Compound, Symmetry, Case, observed, Method, Atomic volume [Å^3/atom]
TaWSi₂C₄, I4̄, 1 + 1 superlattice, -, PET-OMAD-S (machine-learned potential), 11.8
HfTiO4, P-421m, 2 + 2 superlattice, -, MACE-MPA-0 (machine-learned potential), 11.7
HfZrSSeTe₂, P3m1, 2 + 2 superlattice, -, PBE+D3(BJ), 25.9
Cu₆PdRhN₂, P4/mmm, 1 + 1 superlattice, -, DFT (PBE), 11.6
MnPtTe₂, Pmma, -, -, PET-OMat-S (machine-learned potential), 22.1
chalcopyrite AgAlSe₂, I4̄2d, -, volume = 23.83 Å³/atom (diffraction), PW91, 25.6
CdSO₄, Cmcm, -, CdSO4 (Pmn21): volume = 12.12 Å³/atom (diffraction), DFT (PBE), 13.9
Nb₂CO, R3̄m, -, -, DFT (PBEsol), 11.2
Na₄SiGeO₆, Cm, 1 + 1 superlattice, -, MACE-MPA-0 (machine-learned potential), 13.9
Zn₂SSe, P4̄m2, -, -, DFT (PBEsol), 20.7
Fe2NiPt, Pmmm, -, -, EAM (force field), 11.8
InAl₂As₂P, P3m1, -, -, DFT (PBEsol), 23.7
cubic LaTiO₃, Pm3̄m, -, volume = 12.05 Å³/atom (diffraction), MACE-MPA-0 (machine-learned potential), 12.4
MnCoP₄, P2/m, -, -, SevenNet-0 (machine-learned potential), 13.1
Cd₄S₂TeSe, Pm, 1 + 1 superlattice, -, DFT (PBEsol), 27.9
PdCl₂, C2/c, -, PdCl2 (Pnnm): volume = 23.33 Å³/atom (diffraction), rev-vdW-DF2, 23.4
TaNbCN, P3m1, 2 + 2 superlattice, -, DFT (PBE), 11.1
LaTeF, P6₃mc, -, -, r2SCAN meta-GGA, 28.2
Sn₂Pb₂S₂SeTe, Pm, 4 + 4 superlattice, -, DFT (PBEsol), 27.9
CsCl-type RbBr, Pm3̄m, -, RbBr (Fm-3m): volume = 40.65 Å³/atom (diffraction), r2SCAN+SOC, 35.2
CoNiSSe, P-6m2, 4 + 4 superlattice, -, MACE-MPA-0 (machine-learned potential), 14.1
CoPd, P-3m1, 2 + 2 superlattice, -, DFT (PBEsol), 12.7
SiGeC₆, P4̄m2, 2 + 2 superlattice, -, r2SCAN meta-GGA, 8.3
CoPtNi, P3m1, -, -, DFT (PBEsol), 12.3
Ni₂Cu₂AlIn, P3m1, 1 + 1 superlattice, -, DFT (PBEsol), 13.4
CuAgGa2O4, P3m1, 2 + 2 superlattice, -, MACE-MPA-0 (machine-learned potential), 13.2
Sc₄AlInN₆, Pmmn, 2 + 2 superlattice, -, PET-OMAD-S (machine-learned potential), 11.0
Hf2S2SeTe, Cm, -, -, rev-vdW-DF2, 24.9
Ag₂Ga₂SeSTe₂, P3m1, 1 + 1 superlattice, -, DFT (PBEsol), 21.3
La₂AlGaO₆, P4/mmm, 1 + 1 superlattice, -, SevenNet-l3i5 (machine-learned potential), 11.5
La₄BiSbO₄, P4/mmm, 1 + 1 superlattice, -, MACE-MPA-0 (machine-learned potential), 23.2
CdHgSSe, R3m, -, -, PET-MAD-S 1.6 (machine-learned potential), 27.5